Computed values

Calculations on LaMnSi2(001) surface [Cmcm] (4.0 Å slab) with PBE yield a work function of 3.46 eV.

With PBEsol, we obtain for CGe2Si3(11-20) surface [P3m1] (9.1 Å slab) (remark: doubtful) a work function of 4.53 eV.

With PBE, we obtain for Sb_Te in a sheet of gallium telluride (GaTe) (1 out of 18) a work function of 5.10 eV.

Calculations on the (100) surface of CrTaO4 [Cmmm] (6.5 Å film) with PBEsol yield a work function of 4.99 eV.

Calculations on HfPtSi(110) surface [Pnma] (5.0 Å slab) with PBE yield a work function of 4.51 eV.

With PBEsol, we obtain for a (010)-oriented slab of sodium superoxide (NaO2) (t ≈ 8 Å, outermost O atoms replaced with S) a work function of 4.84 eV.

Calculations on LiPd2Sn(110) surface [Fm-3m] (8.9 Å slab) with r²SCAN+rVV10 yield a work function of 4.34 eV.

Calculations on the (111) surface of Ag [Fm-3m] (21.1 Å film) with PBEsol yield a work function of 4.55 eV. In the lab, it shows a work function of 4.48 eV ((111) face).

Calculations on anti-K2NiF4-type Bi2Ca4O(100) surface (7.1 Å slab) with PBEsol yield a work function of 3.52 eV.

With r2SCAN, we obtain for HfN4Ti3(010) surface [C2/m] (7.6 Å slab) a work function of 3.14 eV.

With r2SCAN, we obtain for the (110) surface of B2 NiAl [Pm-3m] (12.1 Å film) a work function of 4.86 eV. In experiments on it, the work function is 4.81 eV (CsCl structure (B2), (110) face, photoemission low-energy cutoff).

Calculations on a freestanding sheet of HfSe4Sn [C2/m] (1-layer slab) with LDA yield a work function of 6.02 eV.